Formula	Symmetry	Case	Method	Remark	Result	experiment
α-Ti3AlC2	-	uniaxial strain ε = +1% along [11-20]	DFT (PBE)	-	lattice constant c 18.62 angstrom; crystal density 4.191 g/cm³; nearest-neighbor distance averaged over all atoms 2.233 angstrom; minimum first-shell distance around C 2.075 angstrom; longest C–X distance (X = first-shell neighbor) 2.208 angstrom; mean strain normal to the load axis -0.183 %	unstrained Ti3AlC2 (312 MAX phase, P63/mmc): density 4.2 g/cm³; unstrained Ti3AlC2 (312 MAX, P63/mmc): c = 18.62 Å (powder)
Se4 V1 Zr1	-	freestanding sheet, biaxial in-plane strain ε = +1.2%	DFT (PBE)	-	E_vac − EF 5.50 eV	-
Ga1 Li3 Sr1 Te4	P-43m	-	DFT (PBEsol)	-	lattice parameter along the a axis 6.521 angstrom; crystal density 4.124 g/cm³; nearest-neighbor distance averaged over all atoms 2.761 angstrom	-
ZrTiGe2	Pmma	-	PET-OMat-S (machine-learned potential)	-	formation enthalpy -0.53 eV atom⁻¹	-
ordered MoS1.5Te0.5	-	freestanding sheet, biaxial in-plane strain ε = +3%	DFT (PBEsol)	-	ionization energy 5.42 eV	-
Mg1 Ti1	Pm-3m	-	EAM (force field)	-	E − E(CuPt-type) 213.4 meV per atom	-
B1 Ga1 N3 Sc1	P3m1	constrained to the GaAlBN3 lattice	r2SCAN meta-GGA	doubtful	mh* (harmonic average over directions) 0.746 m₀	-
Hg1 O3 Pb1	R32	(0001)-plane biaxial strain: +2%	r2SCAN meta-GGA	-	relative change in the (0001) interplanar spacing -2.284 %	-
Mn1 Nb1 Si2	P21	uniaxial strain ε = +1.6% along [010]	DFT (PBEsol)	-	mean atomic volume 13.7 Å³/atom	-
Na2CrOF4	Cmcm	-	PBE+U	-	largest single-site spin moment (m_max) 2.440 μB	-
Hf2 O8 Ru1 Ti1	C222	-	DFT-LDA	-	net magnetic moment μ 0.16 Bohr magnetons per atom	-
CuPt-ordered InAlP2	R3m	-	HSE06@PBE	-	theoretical bandgap energy 2.07 eV	In0.5Al0.5P (zincblende random alloy, F-43m): smallest direct gap 2.6 eV (film, low-temperature optical absorption)
F9 Li1 Sn1 V2	C2/c	-	PBE+U	-	net magnetic moment μ 0.31 Bohr magnetons per atom	-
rhombohedral ScF3	R-3c	-	DFT (PBEsol)	-	lowest Γ-point phonon frequency excluding acoustic modes (imaginary reported as negative) 25.00 cm⁻¹; average electronic part of the relative permittivity 2.258; mean long-wavelength refractive index 1.502; linear birefringence (e-ray index minus o-ray index) 0.001	ScF3 (Pm-3m): refractive index 1.401 (at 589 nm)
MgCl2	P42/mnm	-	PBEsol+D3(BJ)-ATM	-	mean atomic volume 21.0 Å³/atom	MgCl2 (P-3m1): volume 22.68 Å³/atom (diffraction)
ordered GaTe0.5Se0.5	P3m1	at a pressure of 6 GPa	r2SCAN+D3(BJ)	-	mean atomic volume 23.9 Å³/atom	-
Co1 Cu9 Pt2	P4/mmm	-	MACE-MPA-0 (machine-learned potential)	-	C44 90.89 GPa	-
Na6AsPS4Se4	P1	+0.5% biaxial strain in the (001) plane	DFT (PBEsol)	-	lattice parameter along the a axis 7.126 angstrom; lattice parameter b 7.156 angstrom; lattice constant c 7.129 angstrom; crystal density 3.145 g/cm³; nearest-neighbor distance averaged over all atoms 2.449 angstrom; minimum first-shell distance around S 2.055 angstrom	-
ordered Ge1.5Si1.5N4	C2	(010)-plane biaxial strain: -1%	DFT (PBEsol)	-	theoretical bandgap energy 3.00 eV	-
ordered CsCl0.25Br0.75	Cmmm	(001)-plane biaxial strain: -0.5%	HSE06@PBE	-	theoretical lowest direct bandgap 5.521 eV	-
O3 Ti1 Y1	Pm-3m	-	r2SCAN meta-GGA	-	crystal density 5.320 g/cm³; nearest-neighbor distance averaged over all atoms 2.092 angstrom; lattice parameter along the a axis 3.864 angstrom; Ti-site bond length averaged over the 6 nearest neighbours 1.932 angstrom	-
Gd1 Tl1 Zn1	P63/mmc	+1.6% (0001) biaxial strain, out-of-plane dimension fixed	DFT (PBEsol)	-	nearest-neighbor distance averaged over all atoms 2.921 angstrom; minimum first-shell distance around Tl 2.744 angstrom; longest Tl–X distance (X = first-shell neighbor) 2.744 angstrom	-
TaZrC2	P4/mmm	-	r2SCAN meta-GGA	-	average DOS within approximately ±0.2 eV of the Fermi level 0.269 states/eV per atom; Fermi-surface average of vF 8.023 10⁵ m/s	-
La1 O6 Ru2 Sc1	R3	-	MACE-MPA-0 (machine-learned potential)	-	GH 32.75 GPa; Young's modulus (Voigt–Reuss–Hill average) 91.39 GPa; C11 233.9 GPa; C12 158.5 GPa; C13 136.8 GPa; C33 129.3 GPa	-